| crystal | space group | system | observed | functional | remark | V/N [Å3/atom] |
|---|---|---|---|---|---|---|
| ScAgO | P4/nmm, no. 129 | - | - | MACE-MPA-0 (machine-learned potential) | - | 16 |
| LaInSe3 | P2_1/m, no. 11 | - | - | r2SCAN | - | 30 |
| Hf2ZrMoSi2 | Fmm2, no. 42 | - | - | r2SCAN+SOC | - | 17 |
| WTe3Se8 | R-3m, no. 166 | - | - | rVV10 | - | 28 |
| MgNb2Ti | P4/mmm, no. 123 | - | - | r2SCAN | - | 18 |
| SnSi2 | C2/m, no. 12 | - | - | GFN1-xTB (tight binding) | - | 25 |
| LaInF6 | Fm-3m, no. 225 | - | - | r2SCAN | - | 21 |
| AuGaSTe | Cc, no. 9 | - | - | HSE06 | - | 27 |
| H3BOF4 | P-1, no. 2 | at 4.5 GPa | H3BOF4 (P-1) at ambient pressure: volume 9.84 Å³/atom (diffraction) | r2SCAN+D3(BJ) | - | 8 |
| FrLuS2 | P63/mmc | - | - | PBEsol | - | 27 |
| 2H-TaS2 | - | - | volume 19.18 Å³/atom (diffraction) | rev-vdW-DF2 | - | 19 |
| ordered Mg0.25Zn0.75S | P-4m2, no. 115 | - | - | PBEsol | - | 20 |
| C40 VSi2 | - | +2% (11-20) biaxial strain | unstrained VSi2 (P6422): volume 12.82 Å³/atom (diffraction) | MS0 | - | 13 |
| BaPdP | P6_3/mmc, no. 194 | - | - | WC | - | 24 |
| Fr2TlInCl6 | Fm-3m | - | - | PBE0-1/3 | - | 35 |
| Ba3Hf2PbO9 | P-3m1, no. 164 | - | - | LDA | - | 14 |
| CdHg4Zn3S8 | P3m1 | - | - | r2SCAN+D4 | - | 23 |
| MgGa4O7 | C2/c | at 3 GPa | - | MACE-MPA-0+D3(BJ) (machine-learned potential) | - | 12 |
| SrCdCu4O6 | Pmm2, no. 25 | - | - | r2SCAN | - | 13 |
| SnMg3SeTe3 | Pmm2, no. 25 | - | - | SevenNet-l3i5 (machine-learned potential) | - | 36 |
| Sr2Zn3Al | Cm | - | - | PBEsol | - | 23 |
| alpha-KrF2 | - | at 6 GPa | - | r2SCAN+D3(BJ) | - | 15 |
| MnFeAuAl3 | I4/mmm, no. 139 | - | - | SCAN+rVV10 | doubtful | 14 |
| YZrZn2 | P4/mmm, no. 123 | - | - | r2SCAN | - | 20 |
| Ru4GeSi3 | R3 | at 8 GPa | - | PET-OMat-S (machine-learned potential) | - | 13 |
| In2Al4AsSb5 | P3m1, no. 156 | - | - | HSE06 | - | 30 |
| Na4InI5 | Immm, no. 71 | - | - | r2SCAN | - | 36 |
| InGa2P3 | I-4m2, no. 119 | +1.5% (001) biaxial strain | - | PET-OMat-S (machine-learned potential) | - | 23 |
| NiAs-type SnCu | P6_3/mmc, no. 194 | - | volume 19.33 Å³/atom (diffraction) | HSE03 | - | 19 |
| orthorhombic SiS2 | Ibam, no. 72 | +1.5% [100] uniaxial strain | unstrained SiS2 (Ibam): volume 24.65 Å³/atom (diffraction) | PET-MAD-S 1.6+D3(BJ) (machine-learned potential) | - | 25 |
| Rb3Au2I | Immm, no. 71 | - | - | rev-vdW-DF2 | - | 45 |
| Ta2PdRu5Si4 | I4/mmm, no. 139 | - | - | r2SCAN | - | 14 |